- ScIn4N5 (Cm): DD-r2SCANH computed widest gap near the Fermi level 1.598 eV, computed gap between filled and empty levels 1.598 eV
- CsNiC2N2Br (I4/mmm), neutral N vacancy, 28-atom cell: r2SCAN+rVV10 computed widest gap near the Fermi level 0.784 eV, computed gap between filled and empty levels 0.784 eV
- Zn<sub>3</sub>S<sub>2</sub>Se (P-4m2, No. 115), Te<sub>Se</sub> defect, substituted fraction x = 1/8: DFT-HSE06 computed widest gap near the Fermi level 2.490 eV, computed gap between filled and empty levels 2.490 eV
- Pt<sub>2</sub>AgSe<sub>4</sub> (P2/m, No. 10), Br<sub>Se</sub> defect (next to 1 Ag and 3 Pt), substituted fraction x = 1/16: DFT-HSE06 computed widest gap near the Fermi level 0.600 eV, computed gap between filled and empty levels 0.000 eV
- 3R-MoS<sub>2</sub> (R3m, No. 160), Ge<sub>Mo</sub> defect, substituted fraction x = 1/16: sX-LDA (remark: doubtful) computed widest gap near the Fermi level 0.479 eV, net spin moment of the cell 2 μB
- Zn<sub>2</sub>Sn<sub>2</sub>NAs<sub>3</sub> (C2, No. 5), P<sub>As</sub> defect (site 1 of 2), substituted fraction x = 1/12: HSE12 computed widest gap near the Fermi level 0.647 eV, computed gap between filled and empty levels 0.647 eV
- Ba2WO5 (Pnma), Pd substituting for W, 1 in 4: DFT-PBEsol computed widest gap near the Fermi level 1.605 eV, computed gap between filled and empty levels 0.000 eV [measured: undoped Ba2WO5 (Pnma): band gap = 3.9 eV (powder, UV-vis diffuse reflectance)]
- Pb<sub>4</sub>S<sub>2</sub>SeTe (R-3m, No. 166): DFT-HSE06 computed widest gap near the Fermi level 0.941 eV, computed gap between filled and empty levels 0.941 eV
- rock-salt ZnO (Fm-3m, No. 225), Zr<sub>Zn</sub> defect, substituted fraction x = 1/27: DFT-r2SCAN computed widest gap near the Fermi level 1.486 eV, computed gap between filled and empty levels 0.000 eV [measured: undoped ZnO (P63mc): band gap = 3.4 eV (298 K)]
- In<sub>3</sub>AlN<sub>4</sub> (P3m1, No. 156): DFT-HSE06 computed widest gap near the Fermi level 0.977 eV, computed gap between filled and empty levels 0.977 eV
- chalcopyrite CuGaTe<sub>2</sub>, Ag<sub>Cu</sub> defect, 10% Ag doping: evGW0@r2SCAN computed widest gap near the Fermi level 1.036 eV, computed gap between filled and empty levels 1.036 eV [measured: undoped CuGaTe2 (chalcopyrite, I-42d): band gap = 1.23 eV]
- InAl<sub>7</sub>N<sub>8</sub> (Pm, No. 6): DFT-HSE06 computed widest gap near the Fermi level 3.955 eV, computed gap between filled and empty levels 3.955 eV
- Mo<sub>4</sub>Se<sub>7</sub>S (R3m, No. 160): GFN1-xTB (tight binding) (remark: doubtful: it relaxed to a cell whose proportions differ from the given one's by over 8%) computed widest gap near the Fermi level 1.011 eV, computed gap between filled and empty levels 1.011 eV
- MgCdZn2O4 (I-4m2), Ga substituting for Cd, 1 in 5: DFT-HSE06 computed widest gap near the Fermi level 1.929 eV, computed gap between filled and empty levels 0.000 eV
- Al<sub>3</sub>AsSb<sub>2</sub> (I-4m2, No. 119), Ge<sub>As</sub> defect, substituted fraction x = 1/9: AM05 computed widest gap near the Fermi level 0.847 eV, computed gap between filled and empty levels 0.000 eV
- γ-Na<sub>2</sub>MoO<sub>4</sub>, vanadium-on-Mo substitution, substituted fraction x = 1/4: DFT-HSE06 computed widest gap near the Fermi level 4.171 eV, computed gap between filled and empty levels 1.059 eV, net spin moment of the cell 1 μB, largest spin moment on one atom 0.267 μB [measured: undoped Na2MoO4 (Fd-3m): optical gap = 4.57 eV (absorption edge from [F(R)hv]^2 plot, UV-Vis diffuse reflectance)]
- Ge3Si2 (Imm2), neutral Ge vacancy (site 3 of 6), 30-atom cell: DFT-HSE06 computed widest gap near the Fermi level 0.229 eV, computed gap between filled and empty levels 0.000 eV [measured: Si0.4Ge0.6 (alloy, amorphous): optical gap = 1.53 eV (film, hydrogenated (about 10 at.% H), E04 gap (absorption 10^4 cm-1), photothermal deflection spectroscopy)]
- Ba<sub>2</sub>PbB<sub>6</sub>O<sub>12</sub> (R-3, No. 148): DFT-HSE06 computed widest gap near the Fermi level 5.359 eV, computed gap between filled and empty levels 5.359 eV
- monoclinic fergusonite LuNbO<sub>4</sub>, In<sub>Nb</sub> defect, substituted fraction x = 1/4: r2SCAN-L computed widest gap near the Fermi level 3.311 eV, computed gap between filled and empty levels 0.109 eV
- chalcopyrite ZnSnP2 (I-42d), Br substituting for P, 5% Br: DFT-PBEsol computed widest gap near the Fermi level 0.483 eV, computed gap between filled and empty levels 0.483 eV [measured: undoped ZnSnP2 (I-42d): band gap = 1.45 eV (298 K)]
- ScInS3 (Cc), Cl substituting for S (next to 2 In and 1 Sc), 1 in 18: HSE06+D3(BJ) computed widest gap near the Fermi level 2.483 eV, computed gap between filled and empty levels 0.000 eV
- Ge<sub>4</sub>SSe<sub>3</sub> (Pm, No. 6), neutral V<sub>S</sub> defect (site 1 of 2), 32-atom host supercell: DFT-HSE06 computed widest gap near the Fermi level 0.875 eV, computed gap between filled and empty levels 0.875 eV [measured: GeS0.25Se0.75 (alloy, Pnma): band gap = 1.27 eV (nanostructure, diffuse reflectance)]
- GaAlBN3 (P21): DD-RSH-CAM computed widest gap near the Fermi level 6.265 eV, computed gap between filled and empty levels 6.265 eV
- Cd<sub>5</sub>Zn<sub>2</sub>S<sub>6</sub>Se (R3m, No. 160), neutral Cd<sub>Zn</sub> defect (next to 4 S), 42-atom host supercell: DFT-HSE06 computed widest gap near the Fermi level 2.144 eV, computed gap between filled and empty levels 2.144 eV